CsGdCdTe3 (Cmcm) was studied in r²SCAN+rVV10, where its elastic stiffness C11 equals 49.8 GPa, its elastic stiffness C12 equals 13.4 GPa, its elastic stiffness C13 equals 9.9 GPa, its elastic stiffness C22 equals 26.2 GPa, its elastic stiffness C23 equals 9.5 GPa and its elastic stiffness C33 equals 62.4 GPa.

In experiments on PdTe2 (P-3m1), the band gap is 0 eV (a metal, no gap). Within HSE06, PdTe2 (Pnnm) is found to have a computed E_g^SOC of 0.00 eV.